BaRh2B2 (I4/mmm): calculated and measured properties

### Volume
| source | value | notes |
|---|---|---|
| DFT (PBE) | 17.66 Å³/atom | calculated |
| vdW-DF-cx | 17 Å³/atom | calculated |
| MS-PBEl | 17.54 Å³/atom | calculated |
| r2SCANh | 17.44 Å³/atom | calculated |
| MACE-MPA-0 (machine-learned potential) | 18.07 Å³/atom | calculated |
| r2SCAN+rVV10 | 17.26 Å³/atom | calculated |
| r2SCAN meta-GGA | 17.49 Å³/atom | calculated |
| PET-OMat-S (machine-learned potential) | 17.86 Å³/atom | calculated |
| DFT (PBEsol) | 16.98 Å³/atom | calculated |
| DFT-LDA | 16.59 Å³/atom | calculated |
| experiment | 17.24 Å³/atom | diffraction |

### Lattice constant a
| source | value | notes |
|---|---|---|
| r2SCAN meta-GGA | 3.911 Å | calculated |
| DFT (PBE) | 3.928 Å | calculated |
| experiment | 3.915 Å | - |

### Lattice constant c
| source | value | notes |
|---|---|---|
| DFT (PBE) | 11.44 Å | calculated |
| r2SCAN meta-GGA | 11.43 Å | calculated |
| experiment | 11.25 Å | diffraction |